Calculated properties

1. In2SbTe5 in P1, #1: r²SCAN+rVV10 magnetic moment per atom 0.0 Bohr magnetons per atom
2. AlHfO2(BO3) in Cc: r²SCAN average volume per atom 10 A^3/atom
3. V3NiSb5 in Fmmm, #69: r²SCAN+rVV10 formation enthalpy -0.2 eV atom⁻¹
4. SrTi11O20 in P-1, #2: r²SCAN+U incompressibility 152 GPa
5. ZrTiVMn3(11-23) in P6_3mc, #186, non-spin-polarized: GGA-PBEsol surface energy per unit area 3.0 J m-2
6. Be2SiON2 in I-4m2, #119: derived from r²SCAN and from AFQMC on cohesion (with the RPA's size correction) cohesive energy per unit volume (AFQMC) 0.76 eV/Å³
7. CuCdO2 in I41/a: r²SCAN (remark: the magnetic order is undecided) largest local moment 0.63 μB, saturation magnetisation μ_0M_s 0.00 T, lowest energy among non-FM spin configurations, referenced to FM 0.0 meV per magnetic atom
8. CaCuMn2Tc4O12 in Immm, #71: r²SCAN+U modulus of rigidity (G) 90 GPa, E 237 GPa
9. Mo4Co3Si5 in Amm2: r²SCAN incompressibility 265 GPa
10. BePdW2O8 in P42/m, (114) surface: r²SCAN surface energy per unit area 0.5 J m-2
11. Cu2FeAlO5 in Pna2_1, #33: r²SCAN+U average volume per atom 10 A^3/atom
12. Sc2IrO6 in P321, #150: r²SCAN calculated VBM–CBM gap 0.8 eV
13. SnVO3F in Pca21: r²SCAN+rVV10 density ρ 5.80 g/cm^3, energy above the convex hull of competing phases 48 meV atom⁻¹, crystal binding energy relative to isolated atoms 5.41 eV atom⁻¹
14. jarandolite CaB3O4(OH)3: r²SCAN0 average volume per atom 9 A^3/atom; vs experiment: volume 8.75 Å³/atom (diffraction)
15. MnCoNi5Al3 in R3m, #160: r²SCAN density ρ 7.02 g/cm^3, energy above the convex hull of competing phases 56 meV atom⁻¹, crystal binding energy relative to isolated atoms 4.65 eV atom⁻¹, electronic density of states at the Fermi level N(EF) 0.52 per eV per atom
16. LiMgPO4 in Pnma: r²SCAN magnetic moment per atom 0.0 Bohr magnetons per atom
17. FeAlRh2O6 in P-6m2: r²SCAN+U largest local moment 3.68 μB, saturation magnetisation μ_0M_s 0.00 T, lowest energy among non-FM spin configurations, referenced to FM -302.5 meV per magnetic atom
18. Fe3Co3Pt2 in R-3m, #166: r²SCAN largest local moment 3.11 μB, saturation magnetisation μ_0M_s 1.78 T, magnitude of the spin polarization at the Fermi level 56 %, lowest energy among non-FM spin configurations, referenced to FM 156 meV per magnetic atom
19. Cu2HgSn2O4 in C2/m, #12: r²SCAN+rVV10 magnetic moment per atom 0.0 Bohr magnetons per atom
20. Al2Te3 in Cc, #9, non-spin-polarized: r²SCAN+rVV10 formation enthalpy -0.5 eV atom⁻¹; vs experiment: Al2Te3 (phase not stated): formation enthalpy -78 kcal/mol (298 K, combustion microbomb calorimetry)
21. Sc3TiPd4Sb4 in P-43m: r²SCAN+rVV10 (remark: the magnetic order is undecided) largest local moment 0.75 μB, saturation magnetisation μ_0M_s 0.00 T, magnitude of the spin polarization at the Fermi level 0.00 %, lowest energy among non-FM spin configurations, referenced to FM -2 meV per magnetic atom
22. MnCrBO4 in Pnma, #62: r²SCAN+U (remark: the magnetic order is undecided) largest local moment 4.17 μB, saturation magnetisation μ_0M_s 0.00 T, lowest energy among non-FM spin configurations, referenced to FM -45.9 meV per magnetic atom
23. SrFe4V2O12 in R3m, #160: r²SCAN+U average volume per atom 13 A^3/atom
24. Li2FeP4O12 in Pnma, #62, element: Li: HSE mean Li–host binding energy 4.77 eV, average voltage for full Li extraction 4.77 V, ΔV/V0 on Li insertion (V0 = volume of the Li-free host) 0.9 %, energy above competing phases after complete Li removal 96 meV atom⁻¹, calculated Eg (Li fully extracted) 2.57 eV